CaY2Te4 (R-3m), (0001) surface by r²SCAN+rVV10 -> IP 6.35 eV
BiTi2Sb3 (Fmm2, orthorhombic) by DFT (r2SCAN) -> mass density 8.31 g/cm3, decomposition energy (negative if stable) 54 meV per atom, cohesive energy 3.54 eV per atom, DOS at the Fermi level 0.23 per eV per atom
Hf2GeO6 (C2/c, monoclinic) by hybrid DFT (HSE06) -> computed minimum direct band gap 5.70 eV, computed band gap with SOC 5.58 eV
In2AuPdRh(110) surface (Cmmm, orthorhombic) by r²SCAN+rVV10 -> E_vac − EF 4.50 eV
Bi7O20S3 (P1, triclinic) by hybrid DFT (HSE06) -> computed minimum direct band gap 1.90 eV
Dy9Pr6H4O15F11 (Amm2, orthorhombic), Ca-for-Dy substitution by the study of a defect (r²SCAN, against HSE06's band edges) -> dopant formation energy at mid-gap 0.09 eV
SnNi3(211) surface (Pmmn, orthorhombic), spin polarisation off by DFT (r2SCAN) -> surface energy σ 1.75 J m⁻²
HfPb2O4(11-23) surface (R-3m, rhombohedral) by r²SCAN+U (remark: perhaps lowered by a distortion) -> surface energy σ 0.10 J m⁻²
TaAl7InBa16Sb7S40 (Cm, monoclinic) by HSEsol -> computed band gap with SOC 1.59 eV, mass density 4.17 g/cm3, decomposition energy (negative if stable) 26 meV per atom
K3Si2As3 (Cm), no spin by r²SCAN+rVV10 -> V/N 31.1 Å3/atom
Ga3Zr8Si5Te8 (P-4m2) by DFT (r2SCAN) -> mass density 5.40 g/cm3, decomposition energy (negative if stable) 171 meV per atom, cohesive energy 4.70 eV per atom, DOS at the Fermi level 0.42 per eV per atom
ZrNiTe2 (P3m1, trigonal) by r²SCAN+rVV10 -> mass density 7.19 g/cm3, cohesive energy 4.71 eV per atom
Al6Be2Ru3Hf(20-21) surface (P6/mmm, hexagonal) by DFT (r2SCAN) -> surface energy σ 1.75 J m⁻²
Ti2PdAsTe2 (R-3m, rhombohedral) by DFT (r2SCAN) -> V/N 20.4 Å3/atom
MoPdCu2Te4(001) surface (P-42m, tetragonal) by DFT (r2SCAN) -> surface energy σ 0.45 J m⁻²
Zn3LaAs3 (C2/m, monoclinic) by DFT (PBEsol) -> V/N 21.6 Å3/atom; vs measured: Zn3LaAs3 (Pnma): volume = 21.41 Å³/atom (296 K, diffraction)